At the DFT (PBEsol) level, LiFeN [P63mc] (uniaxial [0001] strain of +1.5%, laterally clamped) (remark: without LO-TO splitting) shows a maximum zone-center phonon frequency (no LO-TO splitting) of 746 cm^-1. According to DFT (PBEsol), Sr3Zr2O7 [I4/mmm] (keeping the Sr3Ti2O7 lattice) has an electron effective mass m* of 0.45 m₀. At the DFT (PBE) level, a nanosheet of ordered In0.5Ga0.5S0.25Se0.75 (+0.75% equibiaxial in-plane strain) (remark: doubtful) shows an EA of 4.24 eV. According to DFT (PBEsol), orthorhombic MgGeN2 [Pna21] (+2% biaxial strain in the (001) plane) has a harmonic average of the effective mass of holes over crystal directions of 0.540 m₀, a strain energy of 9.063 meV/atom and an average in-plane normal stress (+ tensile, − compressive) of 6.157 GPa. According to PET-OMat-S (machine-learned potential), D022 TiAl3 [I4/mmm] has a mean atomic volume of 15.8 A^3/atom. According to rev-vdW-DF2, ordered SnS0.5Se0.5 [Pmn21] (uniaxial strain ε = -1% along [001]) has a computed Eg (direct) of 0.957 eV. At the DFT (r2SCAN) level, BaSe3 [P-421m] shows a lowest q = 0 optical phonon frequency ν_opt (minus sign if imaginary) of 57.77 cm^-1. Experiment gives TiN (face-centred cubic, Fm-3m) a density of 5.4 g/cm³ (298 K). According to DFT (PBEsol), TiN [P63/mmc] has a density of 5.329 g cm⁻³, a mean nearest-neighbour (NN) spacing of 2.131 angstrom, a unit-cell edge length a of 2.940 angstrom, a length of lattice vector c of 5.151 angstrom and a mean Ti-site bond distance (CN = 6) of 2.131 angstrom. At the DFT (PBEsol) level, CsCu2Br3 [Cmcm] (on the lattice of CsCu2Cl3) shows a mean nearest-neighbour (NN) spacing of 2.599 angstrom and an average distance from the Br site to the atoms in its nearest-neighbour shell of 2.459 angstrom. At the DFT (PBEsol) level, Ba2YNbO6 [Fm-3m] (+1% biaxial strain in the (111) plane) shows a strain energy of 2.369 meV/atom and an average in-plane normal stress (+ tensile, − compressive) of 2.559 GPa. At the DFT (LDA) level, Sc3GaN4 [R-3m] (on the lattice of Sc3InN4) shows a harmonic average of the effective mass of holes over crystal directions of 0.624 m₀. According to TPSS, PbCaTi2O6 [I-42m] (remark: doubtful) has an electron effective mass m* of 0.85 m₀. In the lab, unstrained CsBr (Pm-3m) shows a band gap of 7.3 eV. According to GW (G0W0@LDA), B1 CsBr (-4.5% biaxial strain parallel to (001)) has a computed Eg (direct) of 6.614 eV. According to MACE-MPA-0 (machine-learned potential), GeZn6O7 [C2/m] (remark: without LO-TO splitting) has a maximum zone-center phonon frequency (no LO-TO splitting) of 470 cm^-1. At the GW (G0W0@PBE) level, ordered Si0.5Ge0.5 [P-6m2] shows a computed Eg (direct) of 1.303 eV. According to DFT (PBE), MgTm2Ni2 [P4/mbm] has a mean atomic volume of 19.4 A^3/atom.